First-principles data

- CsRbLi4BiSb (Pmm2): AM05 computed band gap 0.53 eV
- CaCO3 (Ama2): DD-r2SCANH computed band gap 8.81 eV
- RbK2InCl4 (P2/m), -0.75% biaxial strain in the (001) plane: mBJ computed band gap 4.39 eV
- cubic antiperovskite Ca₃GeO (Pm3̄m): AM05 computed band gap 0.00 eV [experimental value: Ca3GeO (Imma): band gap 0.8 eV (powder, diffuse reflectance)]